Computed values

Formula, Space group, Case, Method, Remark, Result, experiment
Sc3Pd7Au2, Cmmm, -, r2SCAN+rVV10, -, shear modulus μ 80 GPa; Young's modulus E 208 GPa, -
Cs2HgCd2Te3S, C2, -, r2SCAN, -, enthalpy of formation -0.83 eV per atom, -
hambergite (Be2(BO3)(OH)), -, -, r2SCAN, -, volume per atom 8.2 Å³ per atom, volume = 8.27 Å³/atom (diffraction)
Cu2BeSnS4, I-42m, -, r2SCAN, -, density ρ 4.34 g/cc; formation energy ΔEcp relative to the most competing phases 26 meV/atom; atomisation energy per atom 3.93 eV per atom, -
FeAl2(PO4)3, R-3c, -, r2SCAN+U, the magnetic order is undecided, total magnetic moment per atom 0.28 μ_B/atom, -
trifluoramine oxide (NOF3), R3m, (21-31)-oriented surface, r2SCAN+rVV10, -, surface energy per unit area 0.06 J/m^2, -
Sc3O4, Pm-3m, -, PBEsol, -, K0 194 GPa, -
MgAu3, Pm-3m, -, "r2SCAN, from the Fermi surface", -, mean plasma energy ħω_p 8.51 eV, -